Formula  Space group  System  experiment  Method  Remark  Result
CrReOF₅·4H₂O  P2₁, No. 4  -  -  r2SCAN+U+rVV10  the magnetic order is undecided  net spin moment 0.2 Bohr magnetons per atom
Hf₃SnO₈  P1, No. 1  -  -  r²SCAN  -  bulk modulus K 215 GPa
Y6MoO12  R-3  -  -  r²SCAN  -  V/N 13 Å3/atom
Fe2Cd  Fd-3m  (111) surface  -  r²SCAN  -  surface energy per unit area 1.5 J m-2
HfTi₂C  Cmmm, No. 65  -  -  r²SCAN  -  V/N 16 Å3/atom
LiMn₂O₄  I4₁/amd, No. 141  -  -  r²SCAN  -  max. atomic moment 2.83 Bohr magnetons; μ_0M_s 0.00 T; magnitude of the spin polarization at the Fermi level 0.00 %; energy of the lowest non-ferromagnetic order relative to the ferromagnetic state -83 meV per magnetic atom
BaBi₂O₆  P3̄1m, No. 162  -  -  r2SCAN+rVV10  -  crystallographic density Dx 6.98 g cm⁻³; energy relative to competing phases 8 meV per atom; cohesive energy Ec 4.26 eV atom⁻¹
SrCa3O4  Pm-3m  -  -  derived from diffusion Monte Carlo on cohesion (with LDA's fixed nodes) and from the RPA on formation and cohesion (on r2SCAN's orbitals)  -  RPA underbinding in the cohesive energy 0.24 eV atom⁻¹
LaBi₂O₄Cl  P4/mmm, No. 123  -  LaBi2O4Cl (P21/c): band gap = 2.79 eV (powder, optical absorption edge)  HSE  -  calculated E_gap 2.2 eV
CuBe₂GaS₄  I4̄2m, No. 121  -  -  derived from AFQMC on cohesion (with the RPA's size correction)  -  cohesive energy gain due to electron correlation 1.51 eV atom⁻¹
ScSb₃Te₆  P2₁/m, No. 11  -  -  r2SCAN+rVV10  -  V/N 32 Å3/atom
Ni₃B  Pnma, No. 62  (011) slab, spin polarisation off  -  r²SCAN  -  workfunction 4.8 eV
Ba₃CrSe₅  P6₃/mcm, No. 193  -  -  r²SCAN  -  max. atomic moment 2.90 Bohr magnetons; μ_0M_s 0.00 T; magnitude of the spin polarization at the Fermi level 0.00 %
KCdAs  P4/nmm  -  -  the relaxation of a second structure type (r2SCAN+rVV10)  -  calculated Eg^KS(half-Heusler) − Eg^KS(initial phase) -0.65 eV; volume difference of the half-Heusler phase relative to the original structure 2.8 %
anti-K2NiF4-type Sr₄P₂O  -  -  -  r2SCAN+rVV10  -  net spin moment 0.0 Bohr magnetons per atom
Ca2SiS4  Pnma  -  -  r²SCAN  -  net spin moment 0.0 Bohr magnetons per atom
La₂NiIrO₆  P2₁/c, No. 14  -  -  r2SCAN+U  -  formation energy per atom -2.5 eV atom⁻¹
RbAlBr₆  P1, No. 1  -  -  r2SCAN+rVV10  -  V/N 34 Å3/atom
BeSnP₂  I4̄2d, No. 122  -  -  AFQMC on cohesion (against r2SCAN)  -  auxiliary-field quantum Monte Carlo correction to the cohesive energy 0.07 eV atom⁻¹
Cr3GeN  P-421m  (100) surface  -  r²SCAN  -  surface energy per unit area 1.6 J m-2
monoclinic NaSbS₂  -  -  NaSbS2 (P-1): volume = 23.95 Å³/atom (diffraction)  r2SCAN+rVV10  -  V/N 24 Å3/atom
Ba2ZnTeO6  Fm-3m  -  -  the RPA on formation and cohesion (on r2SCAN's orbitals)  -  formation energy E_f at the RPA level -2.28 eV atom⁻¹; cohesive energy in the random-phase approximation 4.44 eV atom⁻¹
YIn(PO₄)₂  I4̄m2, No. 119  -  -  r²SCAN  -  crystallographic density Dx 4.73 g cm⁻³; energy relative to competing phases 28 meV per atom; cohesive energy Ec 5.75 eV atom⁻¹
Y₃Cu₂Ga  P3̄m1, No. 164  -  -  r²SCAN  -  V/N 22 Å3/atom
Ca3Pt4Ge4  Immm  -  -  r²SCAN  -  crystallographic density Dx 8.86 g cm⁻³; energy relative to competing phases 15 meV per atom; cohesive energy Ec 4.95 eV atom⁻¹; total DOS at the Fermi energy 0.40 per eV per atom
Ti₂Mn₄Al₃  I4/mmm, No. 139  double counting: fixed, bands: pbesol, kelvin: 600  -  PBEsol+DMFT at 600 K with a fixed double counting  -  smaller of the magnetic-ion shares of the valence and conduction band edge states in DMFT, taken as 0 when no gap exists or a wide band sets it 0.00 %; mean long-time local moment on manganese in dynamical mean-field theory 1.65 Bohr magnetons
Mn₃SiC  R3̄m, No. 166  -  -  r²SCAN  -  net spin moment 0.0 Bohr magnetons per atom
SrO2  I4/mmm  -  volume = 13.76 Å³/atom (diffraction)  r2SCAN+rVV10  -  V/N 14 Å3/atom
ScAlTe3  Ama2  -  -  HSE  -  calculated minimum direct band gap 1.39 eV
ω-Zr  -  (213̄0) slab  Zr (P63/mmc): work function = 4.05 eV (thermionic)  r²SCAN  -  workfunction 3.8 eV
rock-salt SrS  Fm3̄m, No. 225  (100) slab  -  r2SCAN+rVV10  -  surface energy per unit area 0.6 J m-2
Ca₂InSbN₄  Pmn2₁, No. 31  -  -  the RPA on the volume (on r2SCAN's orbitals)  -  RPA equilibrium volume 16.58 Å3/atom